Computed values

Calculations on AuAlS2 (space group #122) with PBEsol (remark: without LO-TO splitting) yield a highest phonon wavenumber at q = 0 (without LO–TO splitting) of 438 cm^-1. With HSE06, we obtain for MnCdSe2 (space group #166) a maximum site-projected spin moment of 3.655 Bohr magnetons. With MACE-MPA-0 (machine-learned potential), we obtain for SnNbAsO6 (space group P312) (remark: without LO-TO splitting) a highest phonon wavenumber at q = 0 (without LO–TO splitting) of 682 cm^-1. With PBEsol, we obtain for Cd2HgBe2Se5 (space group #160) a computed band-gap energy of 0.46 eV. With PBEsol, we obtain for In3GaN2As2 (space group #38) a frequency of the lowest Γ-point optical mode (negative values denote imaginary frequencies) of 44.08 cm^-1. With r2SCAN, we obtain for InBiO2 (space group #194) (-1.2% isotropic strain within the (11-20) plane) a computed band-gap energy of 0.00 eV. With PBEsol, we obtain for Si4GeSn3 (space group #25) a frequency of the lowest Γ-point optical mode (negative values denote imaginary frequencies) of 61.13 cm^-1. With RPA@r²SCAN, we obtain for CdSiTeO6 (space group #149) a formation energy of -1.83 eV/atom. Calculations on Zr2AuZn (space group #123) with HSE06 yield a density of states N(E) averaged over approximately EF ± 0.2 eV of 0.760 states/eV per atom and a Fermi velocity averaged over the Fermi surface of 4.074 10⁵ m/s. Calculations on ThOsH6 (space group #166) (at a pressure of 6 GPa) with r2SCAN yield a lattice parameter along the a axis of 4.484 Å, a lattice constant c of 11.36 Å, a density of 10.79 g cm⁻³, an avg. NN distance rNN of 1.775 Å, a smallest first-neighbour distance of hydrogen of 1.677 Å and a longest H–neighbour distance in the first coordination sphere of 1.677 Å. With LDA, we obtain for IrPTe (space group #198) a frequency of the lowest Γ-point optical mode (negative values denote imaginary frequencies) of 109.5 cm^-1. Calculations on Cs2Sr2PBi (space group #99) with SevenNet-l3i5 (machine-learned potential) yield a formation energy of -0.71 eV/atom. With SCAN+rVV10, we obtain for NaMgP (space group #129) a formation energy of -0.76 eV/atom. Calculations on CuPt-type InAlP2 (at a pressure of 1.5 GPa) with rVV10 yield a computed minimum vertical band gap of 1.605 eV. Measurements on Al0.5In0.5P (alloy, F-43m) find a smallest direct gap of 2.69 eV (film, 5 K). With mBJ, we obtain for Li2YBiTe4 (space group P2/m) (remark: doubtful) a conduction-band effective mass of 0.30 m₀. With vdW-DF-C09, we obtain for CdZn2Se3 (space group #44) (at a pressure of 2 GPa) a V/N of 24.0 Å3/atom.